## In₆NP₂As₃ in P3m1
DFT (PBEsol) results
shear modulus (Hill average): 26.25 GPa
Young's modulus (Hill average): 69.30 GPa
elastic constant C11: 100.6 GPa
elastic constant C12: 47.84 GPa
elastic constant C13: 39.81 GPa
elastic constant C33: 122.2 GPa

## B3As2Sb in Imm2, -2.4% biaxial strain in the (010) plane
DFT (PBEsol) results
volume: 14.4 Å³/atom

## LiGaSeS in I2₁2₁2₁
mBEEF results
formation energy: -1.10 eV/atom

## ZnInAlSe₃Te in P1
evGW@r²SCAN results
theoretical smallest direct gap: 2.644 eV

## InAuSb₂ in Pmm2
hybrid DFT (HSE06) results
theoretical band gap: 0.00 eV

## BaCaAg₄Si₄ in Cmmm
DFT (r2SCAN) results
formation energy: -0.26 eV/atom

## Y₆C₃Se₂S in C2/m
DFT (PBEsol) results
volume: 19.1 Å³/atom

## MgCd₂Sn₂Se₅ in R3m
vdW-DF results
formation energy: -0.69 eV/atom

## HfS₂ (hafnium disulfide) in Fd3̄m
HSEsol results
theoretical band gap: 1.29 eV
experiment: HfS2 (phase not stated): band gap = 2.0 eV (bulk)

## La₂AsTe in P4/mmm
DFT (r2SCAN) results
density of states within about 0.2 eV of the Fermi level: 0.405 states/eV per atom
mean Fermi velocity: 6.616 10⁵ m/s

## CdZnHg₂SeTe₃ in Cm
DFT (PBEsol) results
bulk modulus: 45 GPa

## InAl₇N₅P₃ in Pm
hybrid DFT (HSE06) results
theoretical band gap: 0.96 eV

## Ga₂AlAs₃ in P3m1, +3.6% biaxial strain in the (0001) plane
hybrid DFT (HSE06) results
theoretical smallest direct gap: 0.851 eV
energy relative to the unstrained cell: 29.93 meV/atom
mean in-plane stress, positive in tension: 5.442 GPa

## Na₃Ag₂F₄Br in Cm
DFT (r2SCAN) results
volume: 16.0 Å³/atom

## LaNbO₄ (lanthanum niobate) in P4/nbm
hybrid DFT (HSE06) results
theoretical smallest direct gap: 5.420 eV
experiment: LaNbO4 (monoclinic fergusonite, C2/c): band gap = 4.35 eV (powder, UV-vis diffuse reflectance)

## NiSnO₃ (nickel stannate) in R3c
r²SCAN50 results
remark: not the ground state
volume: 10.6 Å³/atom

## Ta₃NbW₂ in P4/mmm
hybrid DFT (HSE06) results
formation energy: -0.06 eV/atom

## CdHg6S7 in R3m
hybrid DFT (HSE06) results
formation energy: -0.33 eV/atom

## Ga₂Al₂PAs₃ in P3m1
DFT (r2SCAN) results
remark: without LO-TO splitting
highest zone-center phonon: 431 cm-1

## Mo₂RuAg in P4mm
PET-OMAD-S (machine-learned potential) results
volume: 15.3 Å³/atom

## rhombohedral indium monoselenide, +1.2% biaxial strain in the (0001) plane
r²SCAN+D3(BJ) results
lowest optical phonon at the zone centre (negative if imaginary): 40.58 cm⁻¹

## half-Heusler lithium zinc phosphide, -3% biaxial strain in the (111) plane, other dimensions held
DFT (LDA) results
theoretical smallest direct gap: 1.649 eV

## Ge₄SF₆ in R3
SevenNet-l3i5+D3(BJ) (machine-learned potential) results
shear modulus (Hill average): 4.25 GPa
Young's modulus (Hill average): 11.62 GPa
elastic constant C11: 21.34 GPa
elastic constant C12: 13.01 GPa
elastic constant C13: 11.90 GPa
elastic constant C33: 17.32 GPa

## MgLa₂SiO₆ in C2/m, on the lattice of MgLa2TiO6
DD-RSH-CAM results
theoretical band gap: 6.37 eV